Computed values

GGA-PBEsol run on orthorhombic ZnAg2SiS2Se2 (Fmm2) finished: theoretical smallest direct gap = 0.616 eV
GW (G0W0 from r2SCAN) run on orthorhombic beryllium silicon nitride (Pna2_1), -1.6% (001) biaxial strain (remark: doubtful: the result may have an error that comes from the set-up or the analysis) finished: theoretical smallest direct gap = 6.915 eV
DD-PBE0 run on rhombohedral HgNa2Cs2P2 (R-3m) finished: theoretical smallest direct gap = 1.942 eV
DD-RSH-CAM run on tetragonal ordered Ca0.8Ba0.2Te (I4/mmm), keeping the Ca4PbTe5 lattice finished: theoretical smallest direct gap = 2.318 eV
QSGW run on h-boron nitride, initial space group P63/mmc finished: theoretical smallest direct gap = 7.371 eV; vs measured: BN (hexagonal (h-BN), P63/mmc): smallest direct gap = 6.45 eV (film, doped, 300 K, photocurrent excitation spectroscopy)
HSE run on orthorhombic ordered Ga0.6Al0.4P0.6Sb0.4 (Imm2), -3% (001) biaxial strain finished: theoretical smallest direct gap = 0.935 eV
LDA run on β-PbO2 (P42/mnm), -1.2% biaxial strain in the (100) plane finished: theoretical smallest direct gap = 0.462 eV
r2SCAN+D3(BJ) run on monoclinic InBi2O4F (C2/m) finished: theoretical smallest direct gap = 2.777 eV
B3LYP+SOC run on LaSb2O4I (P4/mmm) finished: theoretical smallest direct gap = 1.497 eV
r2SCAN0 run on HfZrN2O (I4mm), at 6 GPa finished: theoretical smallest direct gap = 4.329 eV
GGA-PBEsol run on La2GeMoO8 (I-4), +2.4% biaxial strain in the (001) plane, other dimensions held finished: theoretical smallest direct gap = 2.602 eV
GW (G0W0 from HSE06) run on Ba2GaNbO6 (Fm-3m) finished: theoretical smallest direct gap = 5.295 eV
SCAN0 run on monoclinic Rb4SiCN4 (C2/m), keeping the K4SiCN4 lattice finished: theoretical smallest direct gap = 3.581 eV
HSE12 run on orthorhombic HRhSe2 (Pmn2_1) finished: theoretical smallest direct gap = 1.249 eV
B3PW91 run on tetragonal ordered Mg0.2Zn0.8Se (I-4) finished: theoretical smallest direct gap = 2.904 eV
PBEsol0 run on In6AlAs6Sb (R3m) finished: theoretical smallest direct gap = 0.624 eV
DD-RSH-CAM run on orthorhombic PdRb2F2Br2 (Pmm2) finished: theoretical smallest direct gap = 5.403 eV
GW (G0W0 from HSE06) run on monoclinic ordered Cd0.25Hg0.5Zn0.25S (Cm) finished: theoretical smallest direct gap = 1.502 eV
HSE run on tetragonal hafnium oxysulfide (HfOS) (P4/nmm) finished: theoretical smallest direct gap = 1.900 eV
MVS run on trigonal Mg2CaAs2 (P-3m1) finished: theoretical smallest direct gap = 3.047 eV
r2SCANh run on scheelite calcium tungstate, at a pressure of 3 GPa finished: theoretical smallest direct gap = 5.392 eV
HISS run on tetragonal CrCu2S4 (I-42m), at a pressure of 4 GPa finished: theoretical smallest direct gap = 1.572 eV
r²SCAN run on monoclinic AlGaS2Se (Cm) finished: theoretical smallest direct gap = 2.539 eV
MGGAC run on monoclinic AlGaZnS2O2 (C2), +2% (001) biaxial strain finished: theoretical smallest direct gap = 2.495 eV